DFT results

triclinic MnBiVO$_{5}$ [P$\bar{1}$, No. 2] / r²SCAN / max. atomic spin moment m$_{s}$ 4.500 μ_B
LiC [Immm] / GGA-PBEsol / a 3.588 angstrom / lattice parameter b 4.832 angstrom / c lattice constant 5.341 angstrom / ρ$_{calc}$ 1.360 g cm⁻³ / avg. NN distance r$_{NN}$ 1.727 angstrom / minimum first-shell distance around Li 2.195 angstrom [measured: a = 3.656, b = 4.834, c = 5.442 Å (single crystal, powder X-ray diffraction, on the paper's own axes), density 1.3 g/cm³ (orthorhombic)]
RuW2NbO8 [Cmmm], +4.5% uniaxial strain along [001], other dimensions held / PET-OMAD-S (machine-learned potential) / ΔE vs. the undeformed cell 24.63 meV per atom / axial stress under uniaxial loading (tensile positive) 14.97 GPa
cubic lead hafnate, at 4 gigapascals / GGA-PBE / volume per atom 14.1 Å^3/atom [measured: PbHfO3 (Pbam) at ambient pressure: volume 13.97 Å³/atom (diffraction)]
tetragonal Rb$_{2}$ScAgBr$_{6}$ [I4/mmm, No. 139] / GGA-PBEsol / calculated electronic band gap 2.70 eV
rhombohedral PdAg$_{4}$Cd$_{2}$Au [R$\bar{3}$m, No. 166] / MACE-MPA-0 (machine-learned potential) / lowest zone-center optical phonon frequency (negative if imaginary) 48.62 cm^-1
orthorhombic BaSrZr$_{2}$O$_{6}$ [Cmcm, No. 63], (001) biaxial strain, ε$_{∥}$ = +1.6%, ε$_{⊥}$ = 0 / GGA-PBE / calculated min. direct gap 3.361 eV
alpha-CsCl [Pm-3m] / DFT-LDA / calculated electronic band gap 5.04 eV [measured: band gap 8.2 eV]
tetragonal InGa$_{2}$As$_{3}$ [I$\bar{4}$m2, No. 119], -1.6% (001) biaxial strain / PBE+SOC (remark: doubtful: the gap is so narrow that the bands may be crossed or inverted) / calculated min. direct gap 0.034 eV
trigonal LaLuSc$_{2}$O$_{6}$ [P$\bar{3}$m1, No. 164] / GGA-PBE / electron effective mass m* 0.92 m0
rhombohedral CaNi$_{4}$O$_{8}$ [R$\bar{3}$m, No. 166] / PET-OMat-S (machine-learned potential) / volume per atom 12.1 Å^3/atom
cubic Ti$_{2}$ReRu [Fm$\bar{3}$m, No. 225] / PET-OMat-S (machine-learned potential) (remark: without LO-TO splitting) / highest optical phonon frequency at Γ 283 cm^-1